Computed values

Task: estimate the MACE-MPA-0 (machine-learned potential) result for Mg4Zn3O7 [R-3m] (R-3m order with 29% unlike pairs).
Answer: energy relative to the R3m order 0.634 meV/atom

Q: What does MACE-MPA-0 (machine-learned potential) give for CaTiO2Se [P3m1]?
A: The elastic constant C44 is 67.06 GPa, the Poisson's ratio (Hill average) is 0.329, the longitudinal speed of sound in a polycrystal is 5.978 km/s, the transverse speed of sound in a polycrystal is 3.015 km/s and the elastic Debye temperature is 406.1 K.

Measurements on TlCl (CsCl type, Pm-3m) find a Poisson's ratio of 0.33 (300 K, Hill average from single-crystal constants, ultrasonic pulse), a longitudinal speed of sound of 2.276 km/s (300 K, Hill average from single-crystal constants, ultrasonic pulse), a transverse speed of sound of 1.159 km/s (298 K, Hill average from single-crystal constants, ultrasonic pulse) and a Debye temperature of 126.8 K (298 K, from elastic constants, Hill average from single-crystal constants).
Q: What does DFT (LDA) give for TlCl (thallium(I) chloride) [Fm-3m, no. 225]?
A: The Poisson's ratio (Hill average) is 0.364, the longitudinal speed of sound in a polycrystal is 2.480 km/s, the transverse speed of sound in a polycrystal is 1.148 km/s and the elastic Debye temperature is 123.6 K.

Task: estimate the DFT-PBE result for PbSiGe2 [P3m1, no. 156] (at 6 GPa).
Answer: change in volume -9.240 %

Q: What does PET-OMAD-S (machine-learned potential) give for Te4Se5 [P1, no. 1] (P1 order with 44% unlike pairs)?
A: The formation energy is 0.01 eV/atom.

Experiment gives unstrained AuCu3 (Pm-3m) a volume of 13.08 Å³/atom (diffraction).
Task: estimate the AM05 result for L12 AuCu3 [Pm-3m, no. 221] (+1% uniaxial strain along [001]).
Answer: volume 12.8 Å³/atom

Task: estimate the PBE+U result for Cs2CuNiF6 [P4/mmm, no. 123].
Answer: calculated gap between filled and empty bands at the mesh's k-points, which can be wider than the band gap (0 if under 0.1 eV) 0.00 eV

Task: estimate the r2SCAN+D3(BJ) result for ZrTaSnSe6 [P3m1, no. 156] (-0.5% uniaxial strain along [11-20]).
Answer: volume 24.5 Å³/atom

Task: estimate the DFT-PBEsol result for In2GeSiO7 [Cm, no. 8] (+1.6% biaxial strain in the (100) plane).
Answer: energy relative to the unstrained cell 3.259 meV/atom and mean in-plane stress, positive in tension 2.781 GPa

Task: estimate the PBE+D3(BJ) result for WMo3S8 [Pmm2, no. 25] (-2% biaxial strain in the (010) plane).
Answer: lattice constant a 3.086 Å, lattice constant b 12.17 Å, lattice constant c 5.347 Å, density 6.022 g/cm³, mean distance to the nearest neighbour 2.388 Å and shortest distance from Mo to its first shell of neighbours 2.386 Å

Q: What does DFT-PBEsol give for Co3Ge2S2 [R-3m, no. 166] (+2.4% uniaxial strain along [0001])?
A: The lattice constant a is 5.065 Å, the lattice constant c is 12.59 Å, the density is 6.875 g/cm³, the mean distance to the nearest neighbour is 2.248 Å, the shortest distance from Co to its first shell of neighbours is 2.130 Å and the longest distance from Co to its first shell of neighbours is 2.130 Å.

Experiment gives ZnS (phase not stated) a bulk modulus of 77 GPa.
Q: What does PET-OMat-S (machine-learned potential) give for ZnS (zinc sulphide) [P42/mnm, no. 136]?
A: The bulk modulus is 64 GPa.

Q: What does DFT (LDA) give for Fe2PtNi [P2/m, no. 10]?
A: The calculated band gap is 0.00 eV.

Task: estimate the PBE+D3(BJ) result for SiCO4 [Cmmm] (at 2 GPa).
Answer: lattice constant a 5.988 Å, lattice constant b 6.237 Å, lattice constant c 2.415 Å, density 3.833 g/cm³, mean distance to the nearest neighbour 1.625 Å and shortest distance from Si to its first shell of neighbours 1.670 Å

Task: estimate the MACE-MPA-0 (machine-learned potential) result for CdHgPBr [Pmm2, no. 25].
Answer: lowest optical phonon at the zone centre (negative if imaginary) 46.66 cm⁻¹

Task: estimate the DFT-PBEsol result for In3GaP3Sb [Pm, no. 6].
Answer: lowest optical phonon at the zone centre (negative if imaginary) 30.42 cm⁻¹